{"formula": "ordered Hf0.5Ti0.5O2 (010)", "sg": "#18", "case": "7.6 Å thin film", "xc": "rev-vdW-DF2", "electron affinity [eV]": 4.16}
{"formula": "epsilon-indium monoselenide", "case": "ultrathin sheet, thickness of 3 layers", "xc": "PBE+D3(BJ)", "electron affinity [eV]": 4.71, "measured": "InSe (layered, R3m): electron affinity 4.45 eV (few layers)"}
{"formula": "CdZn2Se3", "sg": "Imm2", "case": "(010) surface, 12.5 Å film", "xc": "PBEsol+D3(BJ)", "electron affinity [eV]": 4.03}
{"formula": "ordered CdI1.5Cl0.5", "sg": "#166", "case": "ultrathin sheet, thickness of 2 layers", "xc": "PBEsol+D3", "electron affinity [eV]": 4.04}
{"formula": "Ti2SiTe6", "sg": "C2/m", "case": "(010) surface, 3.6 Å film", "xc": "revPBE", "electron affinity [eV]": 4.43}
{"formula": "AlIn2N3", "case": "slab cut parallel to the (100) plane, around 10 Å in thickness, indices relative to the ordered structure's axes, outermost In exchanged for Sb", "xc": "WC", "electron affinity [eV]": 2.98}
{"formula": "AgBiP2Se6", "sg": "#148", "case": "ultrathin sheet, thickness of 3 layers", "xc": "r2SCAN+D3(BJ)", "remark": "doubtful", "electron affinity [eV]": 4.05}
{"formula": "hexagonal-diamond Ge", "sg": "P63/mmc", "case": "(11-20) surface, 6.1 Å film, hydrogen-capped", "xc": "PBE", "electron affinity [eV]": 3.09}
{"formula": "PbBr2", "sg": "P63mc", "case": "sheet, 2 layers", "xc": "r2SCAN+rVV10", "electron affinity [eV]": 4.12}
{"formula": "Ga2AlAs2Sb", "sg": "Imm2", "case": "(010) surface, 10.3 Å film", "xc": "PBEsol", "electron affinity [eV]": 4.30}
{"formula": "Ga2NP (11-20)", "sg": "#156", "case": "7.0 Å thin film", "xc": "r2SCAN", "electron affinity [eV]": 4.10}
{"formula": "zinc-blende tin carbide (110)", "sg": "#216", "case": "H-passivated thin film, t = 9.0 Å", "xc": "optB88-vdW", "electron affinity [eV]": 3.13}